PBE predicts that cubic VN has a N(E) within ~0.2 eV of E_F of 0.866 states/eV per atom, an average Fermi velocity of 4.338 10⁵ m/s, a shear modulus (VRH average) of 162.6 GPa, an E_VRH of 416.3 GPa, an elastic stiffness c11 of 618.4 GPa and an elastic stiffness c12 of 164.7 GPa. In experiments on it, the shear modulus is 159 GPa (isotropic average) and the Young's modulus is 380 GPa (cubic, 298 K). In experiments on VN (Fm-3m), the C11 is 533 GPa (film, line-focus acoustic microscopy). In experiments on VN (cubic, Fm-3m), the C12 is 121 GPa (epitaxial single-crystal film on MgO(001), 1.2 um thick, SAW velocity directional variation).

r2SCAN gives α-Hf (ε_biax = -0.75% in the (10-10) plane) a wavenumber of the lowest-lying optical phonon at the Brillouin zone centre (negative if imaginary) of 88.50 1/cm.

AM05 predicts that Ti2Ag (space group I4/mmm, No. 139) has a formation energy of -0.07 eV per atom. In the lab, it shows a formation enthalpy of -6.901 kJ/mol, or -0.02384 eV/atom (powder, direct synthesis calorimetry).

MACE-MPA-0 (machine-learned potential) gives Mg3Cd4HgS8 (space group Pm) (remark: without LO-TO splitting) a highest-frequency Γ mode without LO–TO splitting of 333 1/cm.

GW (G0W0@PBE) gives ScCu2AlO4 (space group P-3m1) a computed energy gap of 3.16 eV.

PBE gives SnSi7 (space group Pm) (+1.5% biaxial strain in the (100) plane) an atomic volume of 22.6 A^3/atom.

AM05 predicts that InGa2SbBi2 (space group P3m1, No. 156) (ε_biax = +1.5% in the (0001) plane) has a N(E) within ~0.2 eV of E_F of 0.077 states/eV per atom.

PBEsol predicts that a two-dimensional (2D) nanosheet of ordered Sn0.75Ge0.25S2 (uniaxial strain of +3% parallel to the shortest primitive vector) has an in-plane strain perpendicular to the loading direction of -0.757 %.

PET-OMAD-S (machine-learned potential) predicts that Sc2B3N5 (space group R3m, No. 160) has a wavenumber of the lowest-lying optical phonon at the Brillouin zone centre (negative if imaginary) of -203.5 1/cm.

CHGNet 0.3.0 (machine-learned potential) predicts that TiNi4Al (space group F-43m, No. 216) (ε_biax = -0.8% in the (001) plane) has an E_strained − E_unstrained of 0.916 meV atom⁻¹ and a ⟨σ_∥⟩ (tension positive) of -1.505 GPa.

PBE+SOC predicts that MoCrC2 (space group P-3m1) (on the lattice of MoVC2) has a N(E) within ~0.2 eV of E_F of 0.481 states/eV per atom and an average Fermi velocity of 2.747 10⁵ m/s.

PBE gives PbSiGe2 (space group R3m, No. 160) (with the lattice vectors of SnSiGe2) a mean nearest-neighbour distance of 2.470 Å and an average Pb-site bond length (4 nearest neighbors) of 2.661 Å.

PET-MAD-S 1.6 (machine-learned potential) gives ScTe (space group Fm-3m, No. 225) an atomic volume of 25.4 A^3/atom. Experimentally, ScTe (P63/mmc) has a volume of 24.71 Å³/atom (293 K, diffraction).

PBEsol gives HfTi2WO8 (space group Imm2) an atomic volume of 11.1 A^3/atom.

SevenNet-l3i5 (machine-learned potential) predicts that HfTaC (space group P3m1, No. 156) (remark: doubtful: the cell is unstable against strain in DFT) has a bulk modulus of 198 GPa.

PET-OMAD-S (machine-learned potential) gives TiTaNbRu3 (space group Pmm2) a shear modulus (VRH average) of 54.33 GPa and an E_VRH of 151.2 GPa.

HSE06 predicts that GaAl2As3 (space group Imm2, No. 44) has a computed energy gap of 2.13 eV.

HSE06@PBE gives BaS (space group P63/mmc) (+0.8% uniaxial strain along [1-100]) a computed lowest direct band-gap energy E_dir of 3.349 eV. Measurements on unstrained BaS (NaCl structure, Fm-3m) find a smallest direct gap of 3.94 eV (2 K, at X).

PET-MAD-S 1.6 (machine-learned potential) predicts that Hf2ZrTiO8 (space group Pm, No. 6) (uniaxial strain ε = +0.8% along [010]) has an E_strained − E_unstrained of 0.446 meV atom⁻¹ and a uniaxial normal stress (compression negative) of 1.603 GPa.

PBE+D3(BJ) predicts that ordered Cd0.5Zn0.5Cl2 (space group C2/m, No. 12) (under +3% shear between [010] and [001]) has an E_strained − E_unstrained of 1.323 meV atom⁻¹ and a shear stress component of 0.618 GPa.

LDA+SOC predicts that ordered Nb0.5Ta0.5C (space group P4/mmm, No. 123) (with the lattice vectors of HfTaC2) has a N(E) within ~0.2 eV of E_F of 0.361 states/eV per atom and an average Fermi velocity of 8.042 10⁵ m/s.

SevenNet-0 (machine-learned potential) predicts that WSnGe2O8 (space group P2/m, No. 10) has a wavenumber of the lowest-lying optical phonon at the Brillouin zone centre (negative if imaginary) of 93.59 1/cm.

PET-MAD-S 1.6+D3(BJ) (machine-learned potential) gives CaF2 (space group Fm-3m, No. 225) a formation energy of -4.31 eV per atom. When it is measured, the formation enthalpy is -1228 kJ/mol (fluorite, 298.15 K).

PET-OMat-S (machine-learned potential) gives PtPdNi2Si4 (space group Pm, No. 6) a formation energy of -0.50 eV per atom.